Calculated properties

- RbReCl₆ (#148), -0.5% (101̄0) biaxial strain: r2SCAN mean atomic volume 26.9 A^3/atom
- Cd₃HgSTe₃ (#6), at p = 3 GPa: HSE06 lattice constant a 7.255 angstrom, cell parameter along the b axis 4.422 angstrom, lattice constant c 7.674 angstrom, theoretical density 6.426 g/cm^3, ⟨dNN⟩ 2.647 angstrom, shortest S nearest-neighbour distance 2.527 angstrom
- ZrNi2P2 (I4/mmm), -0.5% biaxial strain in the (100) plane: HSE06 calculated bandgap energy 0.00 eV
- Zr₂HfN (#194): PET-OMAD-S (machine-learned potential) lowest Γ-point phonon frequency excluding acoustic modes (imaginary reported as negative) 41.23 cm⁻¹
- CO2 (P42/mnm): HSE06+D3 calculated bandgap energy 8.32 eV
- CdPSeS₂ (#12): PBE0 calculated bandgap energy 3.26 eV
- CsCl-type LiPd (Pm-3m): PBEsol lattice constant a 2.940 angstrom, theoretical density 7.411 g/cm^3, ⟨dNN⟩ 2.546 angstrom, mean nearest-neighbour (NN) distance of lithium for a coordination number of 8 2.546 angstrom [observed: a = 2.977 Å (diffraction)]
- ordered Hg₀.₇₅Mg₀.₂₅Se (#160): r2SCAN mean atomic volume 28.7 A^3/atom
- Rh2CuAl3 (P-3m1): HSE06 density of states within about 0.2 eV of the Fermi energy 0.387 states/eV per atom
- WMo₂Si₆ (#21): LDA (remark: doubtful: it includes the strain energy of another functional's geometry) ΔHf -0.49 eV per atom
- Mg₃CdZr₄Zn₄ (#107): PBEsol ΔHf -0.14 eV per atom
- Sn2TeSe2S4 (C2): HSE06+D3(BJ) mean atomic volume 23.3 A^3/atom
- Cs₂HgF₅ (#123): HSE12 mean atomic volume 24.1 A^3/atom
- ScSn₂ (#63): HSEsol calculated bandgap energy 0.00 eV
- La₂NiPtSi₂ (#7): r2SCAN mean atomic volume 21.3 A^3/atom
- ScGaSe₂O₆F₂ (#6): PBEsol (remark: without LO-TO splitting) highest optical phonon frequency at Γ 865 cm⁻¹